Computed values

[r²SCAN+rVV10] AgNi2VS4 (space group P-42m), under uniaxial strain of -1.2% in the [110] direction: cell volume per atom = 20.1 A^3/atom
[MACE-MPA-0 (machine-learned potential)] Sr6S5Se (space group C2/m), +1.5% biaxial strain in the (001) plane: cell volume per atom = 28.9 A^3/atom
[LDA] AlBN2 (space group Cm), biaxial ε∥ = +1%, (010) plane: cell volume per atom = 8.6 A^3/atom
[PBEsol] RhInSn (space group Ima2): cell volume per atom = 19.4 A^3/atom
[LDA] Al5As3O3 (space group Pmm2): cell volume per atom = 18.8 A^3/atom
[r2SCAN] GaTaO4 (space group F-43m): cell volume per atom = 25.0 A^3/atom
[AM05] Cu7Ge (space group Fm-3m): cell volume per atom = 11.7 A^3/atom
[r2SCAN] TaCo2As2 (space group P-3m1): cell volume per atom = 14.7 A^3/atom
[HSE06] Al7P2As3Sb2 (space group R3m): cell volume per atom = 23.9 A^3/atom
[AM05] Sr2Ag (space group Pnnm), at a pressure of 4 GPa: cell volume per atom = 35.2 A^3/atom
[r2SCAN] Zr2TiSiO8 (space group Imm2): cell volume per atom = 10.9 A^3/atom
[rev-vdW-DF2] Sc2IrPd (space group P4/mmm): cell volume per atom = 17.1 A^3/atom
[PBEsol] CaPtGe (space group P6_3/mmc): cell volume per atom = 20.4 A^3/atom; vs experiment: CaPtGe (Pnma): volume = 19.59 Å³/atom (diffraction)
[rev-vdW-DF2] Se2S (space group C2): cell volume per atom = 24.8 A^3/atom
[HSE06] InGa5BAs7 (space group R3m), under uniaxial strain of +3% in the [0001] direction: cell volume per atom = 22.8 A^3/atom
[r2SCAN] ZnO (space group F-43m), -2.4% uniaxial strain along [110]: cell volume per atom = 11.7 A^3/atom; vs experiment: unstrained ZnO (P63mc): volume = 11.90 Å³/atom (293 K, diffraction)
[HSE06] TiCuZnAl (space group Pmmm) (remark: doubtful: it relaxed to a cell whose proportions differ from the given one's by over 8%): cell volume per atom = 14.5 A^3/atom
[HSEsol] Rh5Cd (space group P4/mmm): cell volume per atom = 14.0 A^3/atom
[PBEsol] GaAlNP (space group Pmc2_1), at a pressure of 9 GPa: cell volume per atom = 14.1 A^3/atom
[r2SCAN] PdCoSi2 (space group P2_1): cell volume per atom = 12.2 A^3/atom
[PET-OMAD-S (machine-learned potential)] La7YSe12 (space group C2): cell volume per atom = 33.7 A^3/atom
[PET-OMAD-S (machine-learned potential)] Mg3BN3 (space group P6_3/m), at a pressure of 3 GPa: cell volume per atom = 9.9 A^3/atom; vs experiment: Mg3BN3 (P63/mmc) at ambient pressure: volume = 12.46 Å³/atom (diffraction)
[SevenNet-0 (machine-learned potential)] CuSc2O (space group R3m), biaxial ε∥ = +1.5%, (0001) plane: cell volume per atom = 14.2 A^3/atom
[r2SCAN] TiTa2AlC2 (space group P63/mmc): cell volume per atom = 12.9 A^3/atom
[PET-OMat-S (machine-learned potential)] Mg3Cd2O5 (space group C2/m): cell volume per atom = 11.3 A^3/atom
[PET-OMat-S (machine-learned potential)] Zr4PdAg (space group P4/mmm): cell volume per atom = 20.9 A^3/atom
[r2SCAN] TlAuI2 (space group C2/m), under uniaxial strain of +0.5% in the [001] direction: cell volume per atom = 42.3 A^3/atom
[rVV10] RuOI2 (space group Immm): cell volume per atom = 24.9 A^3/atom
[PBEsol] RhPt5 (space group C2/m): cell volume per atom = 14.8 A^3/atom
[PET-OMat-S (machine-learned potential)] Rh2B3 (space group P6_3/mmc): cell volume per atom = 9.7 A^3/atom
[LDA] Zr5TiSn2 (space group I4/mmm): cell volume per atom = 20.2 A^3/atom
[optB88-vdW] AgCuAl2Te4 (space group I-4), biaxial ε∥ = +1%, (100) plane: cell volume per atom = 30.5 A^3/atom